First-principles data

Formula & Symmetry & System & Method & Remark & Volume [Å³ per atom] & experiment \\
\hline
Cu3AgCd2Si2S8 & C2 & - & HSE06 & - & 20.1 & - \\
cubic elemental rubidium & Im$\bar{3}$m & - & PET-OMat-S (machine-learned potential) & - & 90.3 & volume = 88.14 Å³/atom (77 K, diffraction) \\
trigonal Nb$_{2}$Ru & P$\bar{3}$m1 & - & PET-OMat-S (machine-learned potential) & - & 16.7 & - \\
rhombohedral lead titanium oxide & R3c & - & r2SCAN & - & 12.5 & PbTiO3 (P4mm): volume = 12.62 Å³/atom (298 K, diffraction) \\
monoclinic Y$_{4}$SnTe$_{4}$ & C2/m & +1.5% biaxial strain in the (100) plane & PBEsol & - & 31.7 & - \\
trigonal Ba$_{2}$NiCu$_{3}$Si$_{2}$ & P3m1 & - & r2SCAN+rVV10 & - & 20.5 & - \\
tetragonal CuGa$_{4}$AlTe$_{8}$ & P$\bar{4}$2m & - & r2SCAN & - & 30.3 & - \\
cubic Zn$_{6}$TiO$_{8}$ & Fm$\bar{3}$m & - & rigid-ion Morse (force field) & - & 9.9 & - \\
In5AsSb4 & R-3m & - & r2SCAN & - & 27.2 & - \\
trigonal LiHf$_{2}$Cl$_{6}$ & P$\bar{3}$1m & - & LDA & - & 19.9 & - \\
tetragonal dicobalt arsenide & I4/mmm & - & SevenNet-l3i5 (machine-learned potential) & - & 13.3 & Co2As (P-62m): volume = 12.40 Å³/atom (diffraction) \\
orthorhombic Au$_{6}$InSb & Pmm2 & +1.5% uniaxial strain along [100] & PET-MAD-S 1.6 (machine-learned potential) & doubtful: it relaxed to a cell whose proportions differ from the given one's by over 8% & 19.2 & - \\